Simulation summary

GW (G0W0 from PBE) predicts that CaHfO$_{2}$S [P4/mmm, No. 123] (at 3 gigapascals) has a calculated direct band gap of 4.251 eV. DFT (PBEsol) gives LaYO$_{3}$ [P-3m1, No. 164] (biaxially strained by +0.5% in the (10-10) plane) a strain energy per atom of 0.244 meV/atom and a half-trace of the in-plane stress tensor (compression negative) of 0.511 GPa. RPBE gives RhCoAl$_{2}$ [P4/mmm, No. 123] (under uniaxial strain of -0.75% in the [100] direction) a min. optical phonon freq. at Γ (imag. as negative) of 162.8 1/cm. PBE+D3(BJ) gives wurtzite ZnS (starting from the wurtzite structure) an atomic volume of 19.9 Å³ per atom. As measured, it has a volume of 19.81 Å³/atom (diffraction). PBE+D3(BJ) predicts that K$_{4}$SrSe$_{2}$F$_{2}$ [P4/mmm, No. 123] (under uniaxial strain of +2.4% in the [001] direction) has an atomic volume of 36.8 Å³ per atom. DFT (PBE) gives ordered AgGa$_{0.5}$Al$_{0.5}$S$_{2}$ [Fmm2, No. 42] an energy relative to the ordered I-4 structure of 31.70 meV/atom. PBE+D3(BJ) predicts that BiSeS [C2/m, No. 12] has a hole effective mass m$_{h}$* harmonically averaged over directions of 0.469 m₀. DFT (PBEsol) gives hcp Zn [P63/mmc] a theoretical density of 7.802 g/cm^3 and a nearest-neighbor distance averaged over all atoms of 2.678 angstrom. Experiment gives Zn (P63/mmc) a density of 7.14 g/cm³ (distorted hcp, 298 K). DFT (PBE) predicts that PtPd2NiSi2 [P-4m2] (+1.5% biaxial strain in the (100) plane, other dimensions held) has a calculated bandgap energy of 0.00 eV. DFT-LDA predicts that Pb$_{4}$SnS$_{3}$Te$_{2}$ [I4mm, No. 107] (biaxially strained by +1.5% in the (001) plane) has a strain energy per atom of 4.992 meV/atom and a half-trace of the in-plane stress tensor (compression negative) of 1.914 GPa. DFT (PBEsol) predicts that TaNbO5 [Pmc21] (-3% uniaxial strain along [100]) has an a-axis lattice constant of 3.671 angstrom, a b-axis lattice constant of 7.352 angstrom, a cell length c of 6.253 angstrom, a theoretical density of 6.963 g/cm^3, a nearest-neighbor distance averaged over all atoms of 1.920 angstrom and a shortest O nearest-neighbour distance of 1.895 angstrom. DFT (PBE) predicts that Fe$_{2}$BSb [P2$_{1}$, No. 4] (biaxially strained by +0.75% in the (001) plane) has a first-shell Fe bond distance (max.) of 2.190 angstrom and a lattice strain perpendicular to the (001) planes of -0.792 %. HSE06 hybrid DFT gives InGaAlN$_{3}$ [P2$_{1}$, No. 4] a calculated bandgap energy of 2.92 eV. DFT-LDA gives Fe2CoPd3Ni2 [Pmmm] (+1.5% biaxial strain in the (100) plane) a net magnetic moment μ of 1.22 Bohr magnetons per atom. r2SCAN meta-GGA gives FeSbI [Pmn21] (remark: without LO-TO splitting) a highest optical phonon frequency at Γ of 256 1/cm. DFT (PBEsol) predicts that ordered SrZr$_{0.5}$Hf$_{0.5}$O$_{3}$ [P4/mcc, No. 124] has an energy relative to the ordered I4/m structure of 0.090 meV/atom. DFT (PBEsol) predicts that MgPb$_{2}$TeO$_{6}$ [Fm-3m, No. 225] (biaxially strained by +1.5% in the (001) plane) has a strain energy per atom of 4.025 meV/atom and a half-trace of the in-plane stress tensor (compression negative) of 3.291 GPa. PBE+D3(BJ) predicts that SnMoS$_{4}$ [P-6m2, No. 187] (under uniaxial strain of +4.5% in the [0001] direction) (remark: without LO-TO splitting) has a highest optical phonon frequency at Γ of 427 1/cm. DFT-LDA gives GeSb$_{2}$S$_{2}$Te$_{2}$ [Cm, No. 8] (at 0.5 gigapascals) an atomic volume of 27.3 Å³ per atom. BLYP+SOC predicts that ordered Ge$_{0.625}$Sn$_{0.375}$ [P3m1, No. 156] (under uniaxial strain of -3.6% in the [0001] direction) has an atomic volume of 30.0 Å³ per atom. PET-OMAD-S (machine-learned potential) predicts that NbTa$_{5}$C$_{6}$ [P-3m1, No. 164] has a modulus of rigidity (Hill average) of 152.4 GPa, a VRH-averaged elastic modulus E of 391.2 GPa, a single-crystal elastic constant C11 of 495.8 GPa, a single-crystal elastic constant C12 of 179.7 GPa, a single-crystal elastic constant C13 of 229.2 GPa and a single-crystal elastic constant C33 of 439.6 GPa. DFT (PBEsol) gives ordered In$_{0.5}$Ga$_{0.5}$P [P3m1, No. 156] (under uniaxial strain of +3% in the [11-20] direction) an a-axis lattice constant of 3.988 angstrom, a cell length c of 13.13 angstrom, a theoretical density of 4.438 g/cm^3, a nearest-neighbor distance averaged over all atoms of 2.422 angstrom, a shortest P nearest-neighbour distance of 2.360 angstrom and a first-shell P bond distance (max.) of 2.550 angstrom. DFT (PBEsol) predicts that AgWK2I6 [Fm-3m] (in the unit cell of K2WAgBr6) has a density of states N(E) averaged over approximately E$_{F}$ ± 0.2 eV of 0.722 states/eV per atom. DFT (PBEsol) predicts that AgSe [F-43m, No. 216] has an atomic volume of 24.9 Å³ per atom. DFT (PBE) predicts that CdMnS2 [R-3m] has a largest local spin magnetic moment μ$_{spin}$ of 4.286 Bohr magnetons. PBE+D3(BJ) predicts that SbVTe$_{4}$ [Pmn2$_{1}$, No. 31] has a calculated bandgap energy of 0.00 eV. CHGNet 0.3.0 (machine-learned potential) gives B6P [R-3m] (+1% biaxial strain in the (10-10) plane) an atomic volume of 8.9 Å³ per atom. HSEsol predicts that PbMgO$_{2}$ [P4/nmm, No. 129] has a calculated bandgap energy of 2.81 eV. DFT-LDA predicts that ZrSi5C6 [P3m1] (on the lattice of TiSi5C6) has a calculated direct band gap of 0.989 eV. DFT (PBEsol) predicts that ordered Na$_{0.75}$Li$_{0.25}$Cl$_{0.75}$I$_{0.25}$ [R3m, No. 160] ((0001) plane strained biaxially by +2%, remaining dimensions unchanged) has a hole effective mass m$_{h}$* harmonically averaged over directions of 0.685 m₀, a strain energy per atom of 2.925 meV/atom and a half-trace of the in-plane stress tensor (compression negative) of 1.049 GPa. r2SCAN meta-GGA predicts that InGaO$_{3}$ [Pm-3m, No. 221] has a theoretical density of 7.051 g/cm^3, a nearest-neighbor distance averaged over all atoms of 2.056 angstrom, an a-axis lattice constant of 3.797 angstrom and an average of the 6 shortest interatomic distances from the Ga site of 1.899 angstrom. GW (G0W0 from PBE) predicts that ZnTe [F-43m, No. 216] (biaxially strained by +1.5% in the (001) plane) has a calculated bandgap energy of 1.79 eV. In experiments on unstrained ZnTe (F-43m), the band gap is 2.26 eV.